Simulation summary

Formula & Symmetry & Case & Theory & Remark & Result & measured \\
\hline
Cr$_{3}$Te$_{2}$Se$_{2}$ & No. 12 & antiferromagnetic order between adjacent (010) planes & PBEsol & - & volume 20 Å^3/atom & - \\
KHgF$_{3}$ & No. 221 & - & r2SCAN & - & unit-cell parameter a 4.518 angstrom; mass per unit volume 5.341 g cm⁻³; nearest-neighbor distance averaged over all atoms 2.446 angstrom & - \\
Ir$_{2}$NiCuAl$_{2}$ & No. 99 & - & OFR2 & - & theoretical E$_{gap}$ 0.0 eV & - \\
MgCu2F12 & P-4m2 & at 0.5 GPa & PBEsol+D3(BJ) & - & volume 12 Å^3/atom & - \\
Pb$_{2}$SnO$_{4}$ & No. 139 & at 12 GPa & evGW0@PBEsol & - & theoretical lowest direct bandgap 2.729 eV & - \\
TiCu$_{6}$Al & No. 25 & - & PET-OMat-S (machine-learned potential) & - & VRH shear modulus G 47.11 GPa; Young's modulus (Voigt–Reuss–Hill average) 126.9 GPa; isotropic Poisson ratio (VRH) 0.347; polycrystalline longitudinal elastic wave velocity v$_{l}$ 5.179 km/s; transverse elastic wave velocity in the polycrystal 2.506 km/s; θ$_{D}$ from elastic constants 360.2 K & - \\
Ti$_{4}$IrRh$_{3}$As$_{4}$ & No. 215 & - & HSE06 & - & theoretical lowest direct bandgap 1.707 eV; hole effective mass (harmonic mean over directions) 0.487 m_e & - \\
Sc$_{2}$Si$_{4}$O$_{11}$ & No. 2 & uniaxial strain ∥ [100]: +0.8% & G0W0+BSE & - & binding energy E$_{bind}$ of the lowest momentum-direct exciton 1.738 eV; E$_{opt}$ (first bright exciton) 6.346 eV; refractive index n at 589 nm with electron-hole interaction 1.619 & - \\
Ni$_{4}$S & No. 114 & - & mBEEF & - & electronic DOS in a window of about ±0.4 eV centered on the Fermi energy 0.906 states/eV per atom & - \\
ClBr & No. 14 & - & rev-vdW-DF2 & - & volume 31 Å^3/atom & - \\
La2Ir4GaSn3 & P-4m2 & - & SevenNet-0 (machine-learned potential) & - & bulk modulus B$_{0}$ 120 GPa & - \\
Ta$_{4}$Sb$_{2}$AsP & No. 164 & in the unit cell of Hf$_{4}$Sb$_{2}$AsP & SevenNet-0 (machine-learned potential) & - & C$_{11}$ 63.06 GPa; C$_{12}$ 54.18 GPa; C$_{13}$ 78.27 GPa; C$_{33}$ 65.01 GPa; C$_{44}$ 5.01 GPa & - \\
C8H10N2 & P21/c & at 8 GPa & non-SCC DFTB+LJ (tight binding) & - & hole effective mass (harmonic mean over directions) 2.349 m_e & - \\
C$_{18}$H$_{4}$F$_{4}$N$_{4}$S$_{4}$ & No. 2 & - & rVV10 & - & hole effective mass (harmonic mean over directions) 2.912 m_e & - \\
In$_{2}$Ga$_{3}$Al$_{3}$As$_{8}$ & No. 156 & (10-10) biaxial strain, ε$_{∥}$ = -2.4%, ε$_{⊥}$ = 0 & HSE06 & - & nearest-neighbor distance averaged over all atoms 2.436 angstrom; d$_{min}$(Al–first shell) 2.424 angstrom; longest Al bond length in the first coordination shell 2.456 angstrom & - \\
87R-SiC & R3m & -1.5% uniaxial strain along [1-100] & MACE-MPA-0 (machine-learned potential) & - & volume 10 Å^3/atom & unstrained SiC (R3m): volume 10.35 Å³/atom (diffraction) \\
Zr$_{3}$In$_{2}$S$_{6}$ & No. 12 & -1.5% isotropic strain within the (010) plane & r2SCAN & - & longest S bond length in the first coordination shell 2.603 angstrom; (010) out-of-plane strain 0.609 % & - \\
TaRh$_{2}$ & No. 63 & - & r2SCAN & - & enthalpy of formation -0.6 eV per atom & - \\
AuCu3 & I4/mmm & +3% uniaxial strain along [001] & r2SCAN & - & electronic DOS in a window of about ±0.2 eV centered on the Fermi energy 0.268 states/eV per atom; avg. Fermi velocity v$_{F}$ 10.97 10⁵ m/s; strain energy per atom 3.078 meV per atom; axial stress under uniaxial loading (tensile positive) 2.500 GPa & - \\
NaLaZr$_{2}$O$_{6}$ & No. 146 & - & PBEsol & - & volume 13 Å^3/atom & - \\
Nb$_{3}$W$_{4}$Mo & No. 139 & - & PBEsol & - & volume 16 Å^3/atom & - \\
SrCuSeF & No. 129 & (001) biaxial strain, ε$_{∥}$ = +1.5%, ε$_{⊥}$ = 0 & LDA & - & effective mass of electrons 0.21 m_e & - \\
MgInVCl$_{6}$ & No. 149 & - & PBEsol & - & theoretical E$_{gap}$ 0.0 eV & - \\
HgAl8 & I4/mmm & - & r2SCAN & doubtful & electronic DOS in a window of about ±0.2 eV centered on the Fermi energy 0.297 states/eV per atom & - \\